First-principles data

At the DFT (PBE) level, a (010)-oriented ordered Sc₀.₇₅Al₀.₂₅N surface (C2/m) (thickness t = 7.8 Å) shows an ionization energy of 3.49 eV.
According to PBEsol+D3(BJ), an atomically thin sheet of indium monoselenide (R3m) (1-layer-thick film) has an ionization energy of 5.83 eV.
According to HSE06 hybrid DFT, an atomically thin sheet of W₂MoSe₃Te₃ (remark: doubtful) has an ionization energy of 5.72 eV.
At the r2SCAN+rVV10 level, a (110)-oriented rutile titania surface (P4₂/mnm) (thickness t = 9.7 Å) shows an ionization energy of 7.72 eV. Measurements on it find an ionisation energy of 8.2 eV ((110) face).